Simulation summary

Crystal & Symmetry & Theory & Remark & Calculated band gap Eg [eV] & lab value \\
\hline
RbCrGe2Cl8 & P-3, No. 147 & HSE & - & 3.13 & - \\
MgZrZnSn & Pmmm, No. 47 & r²SCAN & - & 0.00 & - \\
Rb2NpCl4F2 & C2/m, No. 12 & r²SCAN+U & - & 2.53 & - \\
Li4CeSc3S8 & R-3m, No. 166 & r²SCAN & - & 0.00 & - \\
RbIrF6 & P-1, No. 2 & HSE & - & 1.98 & - \\
alpha-Si3N4 & - & GW (G0W0@r²SCAN) & - & 7.01 & optical gap = 5.6 eV (powder, diffuse reflectance edge) \\
Rb2Pu2TiSe6 & C2/m, No. 12 & HSE & - & 0.95 & - \\
La3Au4In7 & C2/m, No. 12 & r²SCAN & - & 0.00 & - \\
CsErCuSe3 & Cmcm & HSE & 4f levels left out & 0.00 & - \\
Na3Ti2O2(PO4)2F & Fmm2, No. 42 & HSE & - & 5.28 & - \\
Sc2Pd2Al3 & C2/m, No. 12 & r²SCAN & - & 0.00 & - \\
Yb2PdGe6 & Cmce, No. 64 & r²SCAN & - & 0.00 & - \\